| Formula | Symmetry | Case | Functional | Remark | Result | measured |
|---|---|---|---|---|---|---|
| Al | Fm-3m | at 20 GPa | r2SCAN | - | electron-phonon coupling strength λ 0.209; average distance an electron travels between collisions at room temperature 57.39 nm | Al (fcc, Fm-3m) at ambient pressure: electron–phonon coupling constant = 0.42 (proximity tunnelling spectroscopy) |
| 3C-silver | - | 1.5 GPa | r2SCAN | - | electron-phonon coupling strength λ 0.133; average distance an electron travels between collisions at room temperature 52.33 nm | Ag (Fm-3m) at ambient pressure: electron–phonon coupling constant = 0.13 (recommended thermodynamic lambda) |
| CsCl-type RuTi | - | - | PBEsol | - | electron-phonon coupling strength λ 0.140; average distance an electron travels between collisions at room temperature 34.12 nm | - |
| rock-salt ScS | Fm-3m | +0.75% uniaxial strain along [110] | PBEsol | - | electron-phonon coupling strength λ 0.790; average distance an electron travels between collisions at room temperature 3.083 nm | unstrained ScS (rocksalt, Fm-3m): electron–phonon coupling constant = 0.61 (ceramic, by McMillan's formula, specific heat with McMillan formula) |
| B2 MgAu | Pm-3m | - | PBEsol | - | electron-phonon coupling strength λ 0.370; average distance an electron travels between collisions at room temperature 16.50 nm | - |
| δ-hafnium nitride | - | - | PBEsol | doubtful | electron-phonon coupling strength λ 0.724 | - |
| rocksalt zirconium nitride | - | 4 GPa | r2SCAN | - | electron-phonon coupling strength λ 0.820; average distance an electron travels between collisions at room temperature 5.051 nm | ZrN (Fm-3m) at ambient pressure: electron–phonon coupling constant = 0.67 |
| C15 Zn2Zr | #227 | - | r2SCAN | doubtful | electron-phonon coupling strength λ 0.959; average distance an electron travels between collisions at room temperature 1.464 nm | - |
| AlB2-type magnesium diboride | #191 | ε_[11-20] = -1%, uniaxial | PBEsol | - | electron-phonon coupling strength λ 0.591; average distance an electron travels between collisions at room temperature 19.70 nm | unstrained MgB2 (P6/mmm): electron–phonon coupling constant = 0.89 (polycrystal, 87.7% dense, by McMillan's formula, McMillan formula with Tc = 39 K) |
| Ca3SiN | #221 | - | r2SCAN | doubtful | electron-phonon coupling strength λ 0.408 | - |
| gold (Au) | #225 | - | PBEsol | - | electron-phonon coupling strength λ 0.165; average distance an electron travels between collisions at room temperature 36.16 nm | electron–phonon coupling constant = 0.13 (femtosecond pump-probe reflectivity) |
| cubic Laves phase LuAl2 | Fd-3m | - | PBEsol | - | electron-phonon coupling strength λ 0.378; average distance an electron travels between collisions at room temperature 6.726 nm | - |
| body-centered cubic potassium | - | ε_[110] = -2%, uniaxial | r2SCAN | - | electron-phonon coupling strength λ 0.104; average distance an electron travels between collisions at room temperature 64.75 nm | unstrained K (Im-3m): electron–phonon coupling constant = 0.13 (recommended thermodynamic lambda) |
| TiNbMo2 | Fm-3m | - | PBEsol | doubtful | electron-phonon coupling strength λ 0.637 | - |
| fcc iridium | #225 | - | r2SCAN | - | electron-phonon coupling strength λ 0.429; average distance an electron travels between collisions at room temperature 8.527 nm | electron–phonon coupling constant = 0.33 (by McMillan's formula, from Tc and Debye temperature, assuming mu* = 0.13) |
| YB6 | Pm-3m | at 5 GPa | r2SCAN | - | electron-phonon coupling strength λ 0.988 | YB6 (hexaboride, Pm-3m) at ambient pressure: electron–phonon coupling constant = 0.9 (single crystal, tunnelling, tunneling spectroscopy) |
| CuY | #221 | - | r2SCAN | - | electron-phonon coupling strength λ 0.403; average distance an electron travels between collisions at room temperature 6.497 nm | - |
| B11 ZrAg | P4/nmm | +2.4% uniaxial strain along [110] | PBEsol | - | electron-phonon coupling strength λ 0.276; average distance an electron travels between collisions at room temperature 8.666 nm | - |
| rocksalt yttrium monoselenide | #225 | - | r2SCAN | - | electron-phonon coupling strength λ 1.066; average distance an electron travels between collisions at room temperature 2.575 nm | - |
| rocksalt zirconium carbide | - | 6 GPa | PBEsol | - | electron-phonon coupling strength λ 0.163; average distance an electron travels between collisions at room temperature 24.83 nm | - |
| CrB-type calcium monosilicide | - | - | PBEsol | - | electron-phonon coupling strength λ 0.257; average distance an electron travels between collisions at room temperature 8.567 nm | - |
| cubic hafnium monoboride | - | - | PBEsol | - | electron-phonon coupling strength λ 0.426; average distance an electron travels between collisions at room temperature 8.539 nm | - |
| bcc molybdenum | - | 2.5 GPa | PBEsol | - | electron-phonon coupling strength λ 0.427; average distance an electron travels between collisions at room temperature 12.94 nm | Mo (bcc, Im-3m) at ambient pressure: electron–phonon coupling constant = 0.41 (by McMillan's formula, from McMillan equation with mu* = 0.13) |
| ordered Zr0.75Ti0.25N | #221 | - | r2SCAN | - | electron-phonon coupling strength λ 1.045; average distance an electron travels between collisions at room temperature 3.033 nm | - |